* Ta2NbCN2 in Amm2, (010) surface, 13.7 Å film: r2SCAN average nearest-neighbor distance ⟨dNN⟩ 2.064 angstrom, extent of the slab's atomic coordinates along the surface normal 12.87 angstrom, closest atom–atom distance 1.962 angstrom
* vanadium nitride VN in F-43m: LDA average DOS within approximately ±0.2 eV of the Fermi level 0.936 states/eV per atom, ⟨vF⟩ 2.479 10⁵ m/s
* In2ScSbSe3Te3 in Imm2: rSCAN calculated band gap Eg 0.00 eV
* B1 ZrN, (001) surface, film thickness 4.6 Å: PW91 E_vac − EF 1.72 eV [observed: ZrN (Fm-3m): work function 3.9 eV]
* GaAl2PAs2 in Imm2: PET-OMat-S (machine-learned potential) mean atomic volume 22.7 Å³ per atom
* Mo4S3Se3Te2 in Pm, V_Te^0 center (site 1 of 2), 24-atom supercell, referenced to the pure elements: vdW-DF (remark: doubtful: it includes the strain energy of another functional's geometry) formation enthalpy 0.75 eV
* InAlPSb in Pmm2, neutral Al-on-In antisite, 32-atom cell: r2SCAN average displacement of first-nearest-neighbor atoms away from the defect site -0.138 angstrom, maximum host-atom displacement Δr_max 0.143 angstrom
* rutile MgF2, V_F^0 center, -1.6% biaxial strain in the (001) plane, 24-atom supercell: PBE average displacement of first-nearest-neighbor atoms away from the defect site -0.002 angstrom, maximum host-atom displacement Δr_max 0.023 angstrom
* barium hafnium titanium oxide Ba6HfTiO10 in I-42m: PBE (remark: doubtful: the cell and its end members may not have kept one structure) enthalpy of mixing ΔH_mix from the I4/mcm end members Ba3TiO5 and Ba3HfO5 4.468 meV/atom
* Al2CS in P3m1, (11-20) surface, film thickness 8.6 Å: PBEsol calculated band gap Eg 1.33 eV
* Heusler VFe2Al, (110) surface, film thickness 4.0 Å: PBEsol (remark: doubtful) E_vac − EF 4.73 eV
* SnSi7C6Ge2 in Pm, V_C^0 center (site 5 of 6), 32-atom host supercell: PBEsol average DOS within approximately ±0.4 eV of the Fermi level 0.118 states/eV per atom
* Tl3AsSe3 in R3m: r2SCAN+rVV10 calculated widest band gap in the vicinity of the Fermi level 0.740 eV, calculated E_LUMO − E_HOMO 0.740 eV [observed: band gap 1.3 eV]
* cesium tin selenide Cs2SnSe3 in C2/m, Sr_Cs center (7-fold site), doped with 8.33% strontium: r2SCAN net magnetic moment of the simulation cell (spin only) 0.999 Bohr magnetons, highest spin moment of any atom 0.185 Bohr magnetons
* ordered Ga0.2Al0.8P in Imm2: PBEsol lowest Γ-point phonon frequency excluding acoustic modes (imaginary reported as negative) 87.32 cm⁻¹, average ε∞ 8.743, n∞ (orientational average) 2.957
* FeAl in Pm-3m: PBEsol average DOS within approximately ±0.2 eV of the Fermi level 1.116 states/eV per atom, ⟨vF⟩ 3.069 10⁵ m/s, DOS spin polarization near EF -75.22 %, highest spin moment of any atom 0.757 Bohr magnetons [observed: ordered moment 0 μB (for Fe)]
* TaMoS2Se2 in P-6m2, P_S center, sublattice concentration 1/8: PBE+D3(BJ) average DOS within approximately ±0.4 eV of the Fermi level 0.441 states/eV per atom
* Ge3Si3N8 in Pm, Bi substituting for Ge (site 3 of 3), 1 in 6: PBE net magnetic moment of the simulation cell (spin only) 0.994 Bohr magnetons, highest spin moment of any atom 0.136 Bohr magnetons
* AlB2 in P6/mmm, (11-20) surface, 9.0 Å film: PBE average DOS within approximately ±0.2 eV of the Fermi level 0.177 states/eV per atom
* GaAsP2Se6 in R3: PBE+rVV10L (remark: doubtful: it includes the strain energy of another functional's geometry) enthalpy of formation -0.08 eV/atom
* CuAl3 intermetallic in C2/m: PBEsol average DOS within approximately ±0.4 eV of the Fermi level 0.350 states/eV per atom
* MgPb intermetallic in Pmma, (100) surface, film thickness 16.0 Å: LDA (remark: doubtful: the k-mesh, or the interpolation on it, may be too coarse) average DOS within approximately ±0.2 eV of the Fermi level 0.390 states/eV per atom
* calcium vanadium nitride Ca2VN3 in C2/c, (001) surface, film thickness 17.2 Å: PBEsol electron affinity (EA) 2.98 eV
* lead zinc telluride PbZnTe2 in P63mc, atomically thin sheet, 2-layer-thick film: PBE+D3(BJ) calculated band gap Eg 0.90 eV